Formula; Space group; System; Method; Remark; Result; experiment
Hf₃N₂O₃; Cmc2₁, #36; -; DFT-PBE; -; calculated energy band gap 3.2 eV; -
GeLa₂MoN₄; P6̄m2, #187; -; DFT-PBE; doubtful; DOS near EF (about ±0.2 eV) 0.258 states/eV per atom; -
SiO2; P6422; -0.8% biaxial strain in the (0001) plane; DFT-PBEsol; -; volume 14 Å³/atom; unstrained SiO2 (P6222): volume 13.23 Å³/atom (diffraction)
ordered In₀.₂₅Ga₀.₇₅Te₀.₅Se₀.₅; P3m1, #156; -1.6% biaxial strain in the (0001) plane; PBE+D3(BJ); -; "lattice parameter a 3.928 angstrom; length of lattice vector c 16.64 angstrom; crystal density 5.503 g/cm3; avg. NN distance rNN 2.569 angstrom; shortest center-to-vertex distance in the In coordination polyhedron 2.607 angstrom; longest In bond length in the first coordination shell 2.638 angstrom"; -
nickel metavanadate; P1̄, #2; -; PBE+U; -; "lattice parameter a 4.869 angstrom; lattice parameter b 7.264 angstrom; length of lattice vector c 8.959 angstrom"; a = 4.791, b = 7.13, c = 8.825 Å (powder X-ray diffraction, on the paper's own axes)
wurtzite cadmium sulfide; -; +6.75% shear strain between [11-20] and [0001]; DFT-PBE; -; "reciprocal of the direction-averaged inverse hole effective mass 0.341 m0; energy difference ΔE with respect to the unstrained lattice 5.538 meV atom⁻¹; shearing stress (τ) 1.005 GPa"; unstrained CdS (P63mc): hole mass 0.8 m_e (300 K)
fcc platinum; -; -; DFT-PBEsol; -; bulk modulus B 299 GPa; bulk modulus 278.3 GPa (300 K)
anatase titanium dioxide; I4₁/amd, #141; +1.2% biaxial strain in the (001) plane; DFT-PBE; -; "reciprocal of the direction-averaged inverse hole effective mass 1.448 m0; energy difference ΔE with respect to the unstrained lattice 2.637 meV atom⁻¹; mean biaxial stress (tension positive) 3.158 GPa"; unstrained TiO2 (anatase, I41/amd): hole mass 0.8 m_e
Al3P2As; Imm2; -; DFT-PBEsol; -; static dielectric constant 11; -
MoS₅SeW₂; -; ultrathin sheet; HSE06@PBE; doubtful; valence band maximum below the vacuum level 6.0 eV; -
TaW₂MoS₈ (tantalum tungsten molybdenum sulfide); P3m1, #156; -; DFT-PBE; doubtful: it includes the strain energy of another functional's geometry; E_f -0.9 eV atom⁻¹; -
SrBiCuS3; Cmcm; -; DFT-PBE; doubtful; me* 0.37 m0; -
Eu3Ir3Sb4; I-43d; -; PBE+U; -; magnetic moment per atom 2.1 μB/atom; -
Fe3Co2Ni; P-3m1; +0.75% biaxial strain in the (0001) plane; PET-OMat-S (machine-learned potential); -; volume 12 Å³/atom; -
Ba3B2As4; P212121; +1% biaxial strain in the (010) plane; DFT-PBEsol; -; "longest As bond length in the first coordination shell 1.874 angstrom; strain perpendicular to the (010) plane -0.774 %"; -
alpha-zirconium; P6₃/mmc, #194; at 8 GPa; DFT-PBEsol; -; volume 21 Å³/atom; Zr (P63/mmc) at ambient pressure: volume 23.28 Å³/atom (diffraction)